Compound  Symmetry  Case  Functional  Volume [Å³/atom]  experimental value
CoNi6O8  I4/mmm  -  PBE+U  9.7  -
Bi2IO4Pr  P4/mmm, No. 123  -1% strain applied along the [100] axis  SevenNet-l3i5 (machine-learned potential)  19.8  unstrained Bi2IO4Pr (P4/mmm): volume 18.94 Å³/atom (diffraction)
MgO3Sn2  P4/nmm, No. 129  -  DFT (LDA)  16.7  -
Mo2S3Se  P3m1  -  PBE+D3(BJ)  17.8  -
Mn2Sb2Te5  P-3m1  spins ferromagnetic  rev-vdW-DF2  28.6  -
rocksalt lead telluride  -  -  DFT (LDA)  32.1  volume 33.60 Å³/atom (diffraction)
CSiTaV  R3m, No. 160  -  SevenNet-l3i5 (machine-learned potential)  12.6  -
HfN6VZr4  Pm, No. 6  -  DFT (PBEsol)  11.2  -
AlGaIn2P4  R3m, No. 160  at 3 GPa  DFT (PBEsol)  21.9  -
TiW  Cmmm  -  EAM (force field)  16.8  -
Ge2Se2SnTe  P3m1, No. 156  -  CHGNet 0.3.0 (machine-learned potential)  26.4  -
Sn5C  P3m1  -  DFT (PBEsol)  28.1  -